Calculated properties

Q: What does r2SCAN+D4 give for SbSF (P2₁, #4)?
A: The energy relative to competing phases is 51 meV atom⁻¹.

Q: What does r2SCAN+U+rVV10 give for FeCrO₄Br (Imm2, #44)?
A: The maximum local moment m_max is 3.81 μ_B, the μ0M is 0.00 T and the FM stabilisation energy against the most favourable competing order is -17 meV per magnetic atom.

Task: estimate the r2SCAN+U result for Mn₂ScRuO₆ (R3, #146).
Answer: volume per atom 11.1 Å³/atom

Task: estimate the DFT-r2SCAN result for RbNi₃O₆ (C2/m, #12).
Answer: volume per atom 13.8 Å³/atom

Q: What does r2SCAN+U give for SrMnO2 (I-42d)?
A: The formation energy is -2.42 eV atom⁻¹.

Experiment gives TiH1.5 (alloy, Fm-3m) a formation enthalpy of -98.39 kJ/mol (reaction calorimetry with H2 gas at 323 K).
Task: estimate the DFT-PBE result for Ti2H3 (P-4m2).
Answer: formation energy -0.44 eV atom⁻¹

Task: estimate the DFT-r2SCAN result for Fe₅O₈ (C2/m, #12).
Answer: density 4.88 g/cc, energy relative to competing phases 48 meV atom⁻¹ and crystal binding energy relative to isolated atoms 5.12 eV atom⁻¹

Q: What does DFT-r2SCAN give for CuAlSi₂N₄ (Pc, #7)?
A: The net spin moment is 0.00 Bohr magnetons per atom.